Calculated properties

Formula & Space group & System & Functional & Remark & Result & experiment \\
\hline
AlAgTe2 & Pmn21 & biaxial ε_∥ = -1.6%, (100) plane & r2SCAN & - & strain energy 3.453 meV per atom; average of the two in-plane principal stresses (tension taken as positive) -1.108 GPa & - \\
Lu2Ba3S6 & I4/mmm & - & MACE-MPA-0 (machine-learned potential) & - & E_f -2.05 eV atom⁻¹ & - \\
ordered AgAl0.5In0.5 & R3m & - & r2SCAN & - & electrical resistivity at 300 K 8.2 μΩ·cm & - \\
CsTlI2 & R3m & - & r²SCAN+SOC & - & electron effective mass 0.47 m0 & - \\
CdAgLaSb2 & P3m1 & - & PBEsol & - & mean atomic volume 27.5 Å³ per atom & - \\
MgRhCuGa & Pmmm & - & r2SCAN & - & E_f -0.40 eV atom⁻¹ & - \\
Pd5YTe & P4/mmm & - & r2SCAN & - & density of states N(E) averaged over approximately E_F ± 0.2 eV 0.366 states/eV per atom & - \\
AlCuPd2 & P4/mmm & - & PBEsol & - & density of states N(E) averaged over approximately E_F ± 0.2 eV 0.181 states/eV per atom; mean Fermi velocity ⟨v_F⟩ 7.150 10⁵ m/s; ħω_p (directional average) 4.686 eV; basal-plane Drude plasma energy ħω_p 4.105 eV; Drude plasma energy ħω_p along the c axis 5.673 eV; ρ × λ (directional average) 18.28 10⁻¹⁶ Ω m² & - \\
wurtzite CdS & - & - & PBEsol on HSE06 bands+SOC & - & μ_h (⊥ c, 300 K) 25.91 cm² V⁻¹ s⁻¹; mobility of holes in the c direction at 300 K 19.57 cm² V⁻¹ s⁻¹; longitudinal hole mobility μ_h (along the stress, T = 300 K) 25.91 cm² V⁻¹ s⁻¹; 300 K mobility of holes averaged over directions perpendicular to the stress 22.74 cm² V⁻¹ s⁻¹ & hole mobility = 15 cm²/(V s) (in the basal plane, 295 K, drift mobility, time of flight), hole mobility = 50 cm²/(V s) (hexagonal, 300 K, highest reported), hole mobility = 50 cm²/(V s) (wurtzite, 300 K) \\
Ni2FeTe4 & C2/m & - & PBEsol+SOC & - & theoretical band gap E_g 0.00 eV & - \\
AgLuO & P4/nmm & - & PBEsol & - & lattice parameter a 3.749 Å; c 7.219 Å; ρ 9.780 g/cm³; average nearest-neighbor distance ⟨d_NN⟩ 2.375 Å & - \\
Ba2BeN2 & I4/mmm & -0.75% uniaxial strain along [100] & PBEsol+D3(BJ) & doubtful & mean high-frequency relative permittivity 6.877; directionally averaged long-wavelength refractive index 2.622 & - \\
VW2C2Si & Amm2 & - & r²SCAN+SOC & - & theoretical band gap E_g 0.00 eV & - \\
NbW2 & Cmcm & biaxial ε_∥ = -2.4%, (100) plane & MS2 & - & theoretical band gap E_g 0.00 eV & - \\
MgZn3S2Se2 & Amm2 & - & PBEsol+D3(BJ) & doubtful: it includes the strain energy of another functional's geometry & E_f -0.86 eV atom⁻¹ & - \\
Ga2Al2SrBaO8 & P-3 & - & r2SCAN & doubtful: the cell and its end members may not have kept one structure & ΔH_mix relative to BaSrAl4O8 (P-31m) and BaSrGa4O8 (P-31m) 0.502 meV per atom & - \\